copper aluminum disulfide in P6_3/mmc, no. 194
functional: r²SCAN+D3(BJ)-ATM
volume per atom: 18.3 Å³ per atom
expt.: CuAlS2 (I-42d): volume = 18.57 Å³/atom (diffraction)

Tl3In2Cl2Br3 in Cm, +2.4% biaxial strain in the (001) plane
functional: DFT-LDA
calculated electronic band gap: 1.05 eV

Mg4Se7O in R3, no. 146
functional: DFT (PBEsol)
bulk modulus K: 55 GPa

Ta7Mo in Cmmm, no. 65, -2.4% biaxial strain in the (010) plane, other dimensions held
functional: vdW-DF2
calculated electronic band gap: 0.00 eV

PbBrI in R-3m, no. 166, at 3 GPa
functional: r²SCAN+D3(BJ)
calculated electronic band gap: 2.19 eV

ordered LiIn0.5Al0.5Se2 in I-4, no. 82
functional: HISS
calculated electronic band gap: 3.60 eV

Sr2BeP2 in Cmc21
functional: DFT (PBEsol)
density of states N(E) averaged over approximately EF ± 0.2 eV: 0.097 states/eV per atom
Voigt–Reuss–Hill shear modulus: 29.97 GPa
aggregate Young's modulus Y (VRH): 74.67 GPa
ν_VRH: 0.246
longitudinal sound speed in the polycrystalline material: 5.091 km s⁻¹
polycrystalline shear wave velocity: 2.957 km s⁻¹

titanium nitride bromide in R-3m, no. 166, -3% uniaxial strain along [11-20]
functional: DD-RSH-CAM
calculated Eg (direct): 2.715 eV